Computed values

GaBN2 (11-20) surface (R3m, No. 160), film thickness 4.3 Å by PBEsol => EA 4.33 eV
NaHS, (100)-oriented film, with a thickness of about 11 Å, orientation given in the ordered crystal's own axes by LDA+SOC => EA 2.36 eV
zinc-blende ZnSe (F-43m), (110) surface, 8.0 Å film by TPSS => EA 3.61 eV; vs lab value: electron affinity 4.12 eV ((110) face, photoemission ionisation energy minus band gap)
BiSbSe2Te, sheet by PBE0@PBE => EA 4.39 eV
Ga2TeSe (P3m1), sheet, 2 layers by PBE+D3(BJ) => EA 3.93 eV
Bi2OS2, ultrathin sheet by r2SCAN+D3(BJ) => EA 3.93 eV
GaInAsSb (R3m), (11-20) surface, 6.6 Å film by PBE => EA 4.56 eV
HgCdSTe (11-20) surface (P3m1, No. 156), film thickness 8.7 Å by HSE06 => EA 4.14 eV
MoSeTe (P-3m1, No. 164), ultrathin sheet, 2 monolayers by HSE06@PBE => EA 3.22 eV
InAl2Sb3 (P3m1), (11-20) surface, 9.0 Å film by PBE => EA 3.94 eV
GeSb2Te4, ultrathin sheet by MS2 (remark: doubtful) => EA 4.28 eV
Ga5PAs2Sb2 (100) surface (Imm2, No. 44), film thickness 8.3 Å by BLYP => EA 3.48 eV